formula & space group & system & theory & volume [Å^3/atom] & experimental value \\
\hline
ZnY2 & P4/mmm & - & PET-MAD-S 1.6 (machine-learned potential) & 26.3 & - \\
TaCuCo4 & F-43m & - & TM & 11.7 & - \\
MoPt$_2$Au$_2$ & P$\bar{3}$m1 & - & hybrid DFT (HSE06) & 16.1 & - \\
NaLiPd$_3$O$_4$ & Imm2 & - & HISS & 11.8 & - \\
L10 titanium aluminide & - & uniaxial strain ε = -1% along [001] & DFT (PBEsol) & 15.7 & - \\
ordered In$_{0.25}$Al$_{0.75}$As$_{0.25}$Sb$_{0.75}$ & Pm & - & DFT-LDA & 28.1 & - \\
CsRb$_2$YI$_6$ & R3 & - & PET-MAD-S 1.6+D3(BJ) (machine-learned potential) & 51.7 & - \\
Ba2Ca2Au4As3P & Cm & - & HISS & 24.2 & - \\
Ag2InAlSe4 & I-4 & - & hybrid DFT (HSE06) & 26.5 & - \\
TiNi$_2$Al & P6$_3$/mmc & - & DFT (r2SCAN) & 13.1 & - \\
ordered Cd$_{0.75}$Hg$_{0.25}$S$_{0.5}$Se$_{0.5}$ & R3m & +1% isotropic strain within the (10$\bar{1}$0) plane & Stillinger-Weber (force field) & 26.6 & - \\
Ti$_2$ZrMoC$_4$ & Pmmm & - & PET-OMat-S (machine-learned potential) & 10.9 & - \\
L10 CoPt & P4/mmm & +2% uniaxial strain along [001] & TM & 13.2 & unstrained CoPt (P4/mmm): volume 13.34 Å³/atom (diffraction) \\
LiCo$_2$Ge & I4/mmm & - & OFR2 & 10.6 & LiCo2Ge (Fm-3m): volume 11.41 Å³/atom (diffraction) \\
ordered Sn$_{0.5}$Si$_{0.125}$Ge$_{0.375}$ & Cm & uniaxial strain ε = +1% along [001] & r²SCAN+rVV10 & 28.2 & - \\
MoBr$_6$ & P$\bar{3}$1m & at 3 gigapascals & rVV10 & 26.1 & - \\
BaSeI & Immm & - & DFT (PBEsol) & 39.2 & - \\
ordered PbS$_{0.8}$Te$_{0.2}$ & R$\bar{3}$m & - & r²SCAN+rVV10 & 27.7 & - \\
InN & F-43m & -1.5% biaxial strain in the (110) plane & DFT (r2SCAN) & 15.3 & unstrained InN (P63mc): volume 15.39 Å³/atom (diffraction) \\
Ta2W3V4 & P-3m1 & - & AM05 & 14.7 & - \\
stannite-type Cu$_2$HgGeS$_4$ & - & -1% isotropic strain within the (110) plane & GAM & 21.1 & unstrained Cu2HgGeS4 (I-42m): volume 19.84 Å³/atom (diffraction) \\
monocalcium aluminate & P2$_1$/m & - & rigid-ion Morse (force field) & 10.2 & CaAl2O4 (P21/c): volume 12.76 Å³/atom (diffraction) \\
chalcopyrite zinc germanium arsenide & - & - & hybrid DFT (HSE06) & 22.8 & volume 22.40 Å³/atom (diffraction) \\
Al$_2$PBi & I$\bar{4}$2d & - & PET-OMAD-S (machine-learned potential) & 25.3 & - \\
TiNbWAl & P4mm & at 7.5 gigapascals & PET-MAD-S 1.6 (machine-learned potential) & 15.7 & - \\
Cs$_2$MgPbCl$_6$ & Fm$\bar{3}$m & - & r²SCAN50 & 30.2 & - \\
Mg2CoZn2Cd & C2/m & - & DFT (r2SCAN) & 16.7 & - \\
Nb$_3$W & Pm$\bar{3}$n & - & optB86b-vdW & 17.7 & - \\
RuPt$_2$Al$_4$ & R$\bar{3}$m & uniaxial strain ε = +2% along [0001] & DFT (PBEsol) & 15.1 & - \\
CsCl-type YAg & - & - & DFT (r2SCAN) & 23.8 & volume 23.70 Å³/atom (diffraction) \\
In$_4$N$_3$Sb & Pmm2 & - & rVV10 & 20.2 & - \\
V3Pd2 & I4/mmm & - & BEEF-vdW & 14.4 & - \\